rutile GeO2 (P42/mnm), +2.4% biaxial strain in the (001) plane
functional: GGA-PBE
average electronic part of the relative permittivity: 4.535
n_avg (long-wavelength limit, mean over directions): 2.130
measured: unstrained GeO2 (P42/mnm): electronic permittivity 4.4 (along c); unstrained GeO2 (tetragonal, rutile, P42/mnm): refractive index 2.05